{"compound": "Ba₂Ag₄Sn₂SeS₅Te₂", "space_group": "P1, No. 1", "method": "M06-SX", "calculated E_gap [eV]": 1.5}
{"compound": "Mg₂SbAs₃", "space_group": "Cmc2₁, No. 36", "method": "GLLB-SC", "calculated E_gap [eV]": 1.2}
{"compound": "In₂Ge₂O₇", "space_group": "Fd3̄m, No. 227", "method": "revM06", "calculated E_gap [eV]": 5.3, "experimental value": "In2Ge2O7 (C2/m): band gap 4.43 eV"}
{"compound": "Zr₃AlO", "space_group": "Cmcm, No. 63", "system": "+1% (001) biaxial strain", "method": "HSE12", "calculated E_gap [eV]": 0.0}
{"compound": "CuAl2-type FeGe₂", "method": "HSE06", "calculated E_gap [eV]": 0.0, "experimental value": "band gap 0 eV (metallic, no gap)"}
{"compound": "MgVO₃", "space_group": "Cmcm, No. 63", "method": "PBEsol", "calculated E_gap [eV]": 0.9}
{"compound": "CoAg2Cu3", "space_group": "P3m1", "method": "MS-PBEl", "calculated E_gap [eV]": 0.0}
{"compound": "Mg₂CdZn₂Se₅", "space_group": "I4̄m2, No. 119", "method": "HSE06", "calculated E_gap [eV]": 2.5}
{"compound": "Ta₃WTi₂C₆", "space_group": "P3̄m1, No. 164", "system": "[112̄0] axis strained by +1%, remaining dimensions unchanged", "method": "optB88-vdW", "calculated E_gap [eV]": 0.0}
{"compound": "Zr₅AlC₂", "space_group": "P6̄m2, No. 187", "method": "HSE06", "calculated E_gap [eV]": 0.0}
{"compound": "Na2AlGaS4", "space_group": "C2", "method": "PBEsol", "calculated E_gap [eV]": 2.7}
{"compound": "MgHfO3", "space_group": "P4mm", "method": "GW (G₀W₀@PBE)", "calculated E_gap [eV]": 3.4}
{"compound": "Sr₂ZrPdO₆", "space_group": "Fm3̄m, No. 225", "method": "HSE06", "calculated E_gap [eV]": 3.1}
{"compound": "VW₃Se₈", "space_group": "Pmm2, No. 25", "system": "-0.5% (010) biaxial strain", "method": "GFN1-xTB (tight binding)", "calculated E_gap [eV]": 0.0}
{"compound": "ReNi₄", "space_group": "I4/m, No. 87", "method": "HISS+SOC", "calculated E_gap [eV]": 0.0}
{"compound": "NiPd2CuSn4", "space_group": "C2/m", "method": "HSE06", "calculated E_gap [eV]": 0.0}